DFT results

compound, space group, system, method, remark, result, experiment
MoCrSi2, "P21, no. 4", -1.6% biaxial strain in the (100) plane, r2SCAN, -, N(E) within ~0.2 eV of EF 0.792 states/eV per atom; strain energy per atom 9.828 meV per atom; average in-plane stress (σxx + σyy)/2 (tensile > 0) -7.564 GPa, -
Pt2InP, "Pmn21, no. 31", +1% uniaxial strain along [001], PBEsol, -, N(E) within ~0.2 eV of EF 0.309 states/eV per atom; strain energy per atom 0.730 meV per atom; longitudinal stress in uniaxial tension (+) or compression (−) 1.360 GPa, -
TaMo, "R-3m, no. 166", -, PBEsol, -, N(E) within ~0.2 eV of EF 0.924 states/eV per atom; average vF 5.789 10⁵ m/s, -
W3Co3Ge2Si, "P-62m, no. 189", -, r2SCAN, -, N(E) within ~0.2 eV of EF 0.498 states/eV per atom; spin polarization P close to the Fermi level -1.18 %; largest on-site spin moment 1.036 μ_B, -
Co3AlB, Pm-3m, -, MS2, doubtful, N(E) within ~0.2 eV of EF 1.194 states/eV per atom; spin polarization P close to the Fermi level -50.33 %, -
nickel(II) sulfide, "P63/mmc, no. 194", on the lattice of NiSe, rSCAN, -, N(E) within ~0.2 eV of EF 0.845 states/eV per atom; average vF 2.436 10⁵ m/s; spin polarization P close to the Fermi level -5.46 %; largest on-site spin moment 1.185 μ_B, "unstrained NiS (P63/mmc): ordered moment 1.66 μB (for Ni, 4.2 K, neutron powder diffraction)"
Ge2SbGaTe5, "P3m1, no. 156", +1.5% biaxial strain in the (0001) plane, revPBE, doubtful, N(E) within ~0.2 eV of EF 0.232 states/eV per atom, -
Zr2InC MAX phase, P63/mmc, "+3% biaxial strain in the (0001) plane, other dimensions held", PBEsol, -, N(E) within ~0.2 eV of EF 0.294 states/eV per atom; strain energy per atom 29.61 meV per atom; average in-plane stress (σxx + σyy)/2 (tensile > 0) 8.874 GPa, -
tantalum disulfide, -, "nanosheet, -1.5% biaxial strain in its plane", PBE, -, N(E) within ~0.2 eV of EF 0.720 states/eV per atom; strain energy per atom 7.253 meV per atom; mean normal membrane stress (tension positive) -2.566 N/m, -
cubic PbVO3, -, -, PW91, -, N(E) within ~0.2 eV of EF 0.369 states/eV per atom, -
HfTiN2, P-6m2, -1% biaxial strain in the (11-20) plane, LDA, -, N(E) within ~0.2 eV of EF 0.252 states/eV per atom, -
WAlN, P4/nmm, on the lattice of TaAlN, PBE, -, N(E) within ~0.2 eV of EF 0.367 states/eV per atom, -
rock-salt hafnium nitride, "Fm-3m, no. 225", -, rev-vdW-DF2, -, N(E) within ~0.2 eV of EF 0.305 states/eV per atom; average vF 10.78 10⁵ m/s; Hill-averaged shear modulus GH 167.9 GPa; polycrystalline Young's modulus (Hill) 419.0 GPa; single-crystal elastic constant C11 610.1 GPa; single-crystal elastic constant C12 110.4 GPa, "shear modulus 202 GPa (cubic), Young's modulus 530 GPa (fcc), C11 679 GPa (rock salt), C12 119 GPa (295 K, neutron scattering)"
RuFeCSe, -, nanosheet, PBEsol, -, N(E) within ~0.2 eV of EF 0.839 states/eV per atom; spin polarization P close to the Fermi level -29.47 %; largest on-site spin moment 1.091 μ_B, -
NiAs-type chromium(II) selenide, -, +5.4% shear strain between [1-100] and [0001], WC, not the ground state, N(E) within ~0.2 eV of EF 0.612 states/eV per atom; spin polarization P close to the Fermi level 38.33 %; largest on-site spin moment 3.456 μ_B, "unstrained CrSe (P63/mmc): ordered moment 2.9 μB (powder, for Cr, in the basal plane, neutron diffraction)"
MnFe2Co, "P2/m, no. 10", -, r2SCAN, -, N(E) within ~0.2 eV of EF 0.559 states/eV per atom; average vF 3.650 10⁵ m/s; spin polarization P close to the Fermi level -38.27 %; largest on-site spin moment 3.220 μ_B, -
VSiC2, "P63mc, no. 186", -, PBEsol, -, N(E) within ~0.2 eV of EF 0.501 states/eV per atom, -
NbMoS4, "R3m, no. 160", -, PBE+D3(BJ), -, N(E) within ~0.2 eV of EF 0.415 states/eV per atom, -
Ta2W3N5, "Cm, no. 8", -, LDA, -, N(E) within ~0.2 eV of EF 0.426 states/eV per atom, -
Nb, Im-3m, -, PBEsol, -, N(E) within ~0.2 eV of EF 1.445 states/eV per atom; average vF 5.853 10⁵ m/s, -
SiWO4, "Cmmm, no. 65", -, PBE, -, N(E) within ~0.2 eV of EF 0.230 states/eV per atom, -
copper gallium oxide, "P4mm, no. 99", -, LDA, -, N(E) within ~0.2 eV of EF 0.356 states/eV per atom; average vF 5.121 10⁵ m/s, -
TiPbS2Se2, "P3m1, no. 156", on the lattice of TiSnS2Se2, rev-vdW-DF2, -, N(E) within ~0.2 eV of EF 0.348 states/eV per atom, -
RuNiAgAl2, "I4mm, no. 107", -, PBE, -, N(E) within ~0.2 eV of EF 0.503 states/eV per atom, -